{"formula": "cubic In5 La3 O12", "sg": "Ia-3d", "xc": "DFT-r2SCAN", "depth of the self-trapped hole's level [eV]": 1.68, "hole self-trapping energy [eV]": 0.436}
{"formula": "monoclinic B2 Li3 O6 Sc1", "sg": "P2₁/c", "case": "element: Li", "xc": "SCAN", "remark": "in a cell of 24 atoms, may include the filling of a band", "binding energy of the loosest Li atom [eV]": 4.97, "voltage for the loosest Li atom [V]": 4.97}
{"formula": "alpha-Zr", "sg": "P6₃/mmc", "case": "ISPIN = 1", "xc": "DFT-r2SCAN", "volume [Å³ per atom]": 23.5, "expt.": "Zr (P63/mmc): volume 23.28 Å³/atom (diffraction)"}
{"formula": "tetragonal Co1 Ni2 Ti1", "sg": "P4/mmm", "xc": "DFT-r2SCAN", "computed band gap [eV]": 0.00}
{"formula": "(101) monoclinic Hf2 Si4 Ti3 surface", "sg": "P2₁/c", "xc": "DFT-r2SCAN", "work function [eV]": 3.89}
{"formula": "orthorhombic Hg2 S1 Se2 Zn1", "sg": "Cmc2₁", "xc": "r²SCAN+rVV10", "density [g/cm³]": 7.16, "energy above competing phases [meV/atom]": 57, "cohesive energy [eV/atom]": 2.38}
{"formula": "(20-21) hexagonal Hf1 Zr2 surface", "sg": "P6/mmm", "xc": "DFT-r2SCAN", "work function [eV]": 3.19}
{"formula": "BaPb15Se16", "sg": "Im-3m", "xc": "r²SCAN+rVV10", "net magnetic moment [μB per atom]": 0.00}
{"formula": "rhombohedral F2 Lu1 O2 Y1", "sg": "R3m", "xc": "DFT-r2SCAN", "net magnetic moment [μB per atom]": 0.00}
{"formula": "trigonal Sn1 Te2", "sg": "P-3m1", "xc": "vdW-DF3-opt2", "density [g/cm³]": 6.65, "energy above competing phases [meV/atom]": 68, "states at Fermi level [per eV per atom]": 0.55}
{"formula": "Ti3Ta2C4", "sg": "C2/m", "xc": "DFT-r2SCAN", "formation energy [eV per atom]": -0.90}
{"formula": "Sr8Y3Cu8Nb4SiO32", "sg": "P1", "xc": "DFT-r2SCAN", "volume [Å³ per atom]": 12.4}